Calculated properties

crystal & space group & functional & formation energy [eV/atom] & experiment \\
\hline
lead (Pb) & Fm$\bar{3}$m & r2SCAN & 0.00 & - \\
Sr₂PbN₂ & No. 135 & r2SCAN & -0.55 & - \\
Na$_2$NiH$_4$ & I4/mmm & PBEsol & -0.22 & - \\
Sc32AlSb31 & Im-3m & r2SCAN & -0.66 & - \\
Ag$_3$MnF$_7$ & Cm & r²SCAN+rVV10 & -1.90 & - \\
LaAuAl$_3$ & I4mm & r2SCAN & -0.72 & - \\
SrCaPb & Pnma & r2SCAN & -0.76 & - \\
ZnSiAsP & I2$_1$2$_1$2$_1$ & r2SCAN & -0.34 & - \\
CdAl$_4$Sb$_4$S & R3m & HSE06 & -0.40 & - \\
La$_2$Y$_3$Ru$_2$ & C2/c & HSE06 & -0.37 & - \\
Sr$_6$YRh(BO$_3$)$_6$ & R$\bar{3}$ & r2SCAN & -2.96 & - \\
La$_{24}$Al$_7$SbO$_{48}$ & Cm & HSE06 & -3.40 & - \\
barium magnesium disilicate (Ba$_2$MgSi$_2$O$_7$) & P$\bar{4}$2$_1$m & r²SCAN+rVV10 & -3.27 & - \\
Fe$_3$Ni & Fm$\bar{3}$m & r2SCAN & -0.04 & - \\
CePd₇Au₄ & No. 2 & r2SCAN & -0.37 & - \\
LaAg$_5$Cd$_7$ & Imm2 & r2SCAN & -0.17 & - \\
GaAlP$_2$ & P$\bar{4}$m2 & r²SCAN+rVV10 & -0.61 & - \\
DyHO & R$\bar{3}$m & vdW-DF3-opt2 & -2.43 & - \\
SrCu2O4 & P4/mnc & r2SCAN & -1.38 & - \\
K$_2$Zn$_3$SnP$_4$ & Cm & r²SCAN+rVV10 & -0.45 & - \\
diaspore (aluminum oxyhydroxide) & - & r2SCAN & -2.50 & formation enthalpy = -1000 kJ/mol (evaluated fit to measured solubilities and phase equilibria) \\
InNb$_3$O$_9$ & P2$_1$ & r2SCAN & -2.66 & - \\
MnGa14AlO24 & P1 & r2SCAN & -2.15 & - \\
TlErTe$_2$ & R$\bar{3}$m & r²SCAN+rVV10 & -1.22 & - \\
MnRu$_6$Si$_5$ & Cmmm & r2SCAN & -0.63 & - \\
In$_3$Al$_8$BiSb$_{12}$ & P1 & HSEsol & -0.18 & - \\
GaSb$_3$O$_6$ & Cmc2$_1$ & r²SCAN+rVV10 & -1.48 & - \\
LiAu7 & Fm-3m & r2SCAN & -0.17 & - \\
Sc$_4$As$_3$Se & Cmmm & r2SCAN & -1.70 & - \\
Ag$_{16}$Cd$_7$MoSi$_8$O$_{32}$ & P1 & r2SCAN & -1.47 & - \\
LaRhCu & Imma & revTPSS & -0.44 & - \\
Y$_7$ScZr$_8$N$_{16}$ & P$\bar{1}$ & r2SCAN & -1.98 & - \\